DFT results

| compound | symmetry | case | experiment | functional | remark | result |
|---|---|---|---|---|---|---|
| zinc-blende GaAs | #216 | - | volume 22.59 Å³/atom (diffraction) | rSCAN | - | volume 22.9 Å³/atom |
| CdS | #216 | lattice parameters set to CdSe values | unstrained CdS (wurtzite, P63mc): band gap 2.53 eV (300 K) | HSE06@PBE | - | theoretical smallest direct gap 1.557 eV |
| Mn<sub>2</sub>ZrTiO<sub>6</sub> | #146 | under biaxial strain of -0.75% in the (0001) plane | - | DFT (PBE) | doubtful: it includes the strain energy of another functional's geometry | energy relative to the unstrained cell 10.82 meV/atom |
| CoAu<sub>2</sub>Cu<sub>3</sub> | #10 | under biaxial strain of +0.5% in the (001) plane | - | DFT (PBE) | - | net moment 0.27 μB/atom |
| ilmenite-type MgGeO3 | R-3 | - | - | r2SCAN meta-GGA | - | mean electron mass 0.36 m_e |
| SiGe<sub>7</sub> | #8 | under biaxial strain of -2% in the (010) plane | - | r2SCAN meta-GGA | - | volume 21.7 Å³/atom |
| Al2AsP | P-4m2 | -0.5% uniaxial strain along [110] | - | DFT (PBE) | - | volume 22.1 Å³/atom |
| In<sub>3</sub>Ga<sub>5</sub>P<sub>8</sub> | #6 | - | - | DFT (PBEsol) | - | theoretical smallest direct gap 1.049 eV |
| Pt<sub>3</sub>Zn<sub>3</sub>Al<sub>2</sub> | #160 | - | - | DFT (PBEsol) | - | density of states within about 0.2 eV of the Fermi level 0.291 states/eV per atom |
| cubic BaTiO<sub>3</sub> | - | under biaxial strain of -1.2% in the (001) plane | unstrained BaTiO3 (Pm-3m): volume 12.86 Å³/atom (diffraction) | CHGNet 0.3.0 (machine-learned potential) | - | volume 13.0 Å³/atom |
| W2Mo2Se3Te5 | P3m1 | - | - | rev-vdW-DF2 | - | energy of formation -0.31 eV/atom |
| ScBiO3 | P63/mmc | - | - | PBE0 | - | theoretical smallest direct gap 3.567 eV |
| γ-GaSe | R3m | +1.5% biaxial strain in the (0001) plane, other dimensions held | unstrained GaSe (γ, R3m): highest zone-centre phonon 307.4 cm⁻¹ (single crystal, 298 K, A1 mode, Raman scattering) | rVV10 | without LO-TO splitting | top optical phonon 280 cm-1 |
| SnGeSi<sub>2</sub>O<sub>8</sub> | #10 | uniaxially strained by +2% along [010] | - | DFT (PBE) | - | energy relative to the unstrained cell 4.277 meV/atom; uniaxial stress, positive in tension 7.283 GPa |
| hexagonal close-packed Lu | - | - | - | optB88-vdW | - | density of states within about 0.2 eV of the Fermi level 1.621 states/eV per atom; mean Fermi velocity 3.272 10⁵ m/s |
| Ga<sub>2</sub>SeS | - | ultrathin sheet | - | DFT-LDA | - | mean distance to the nearest neighbour 2.372 Å; height between the outermost atoms 4.654 Å; lattice constant a 3.619 Å; mean distance from the Ga site to its 4 nearest neighbours 2.382 Å |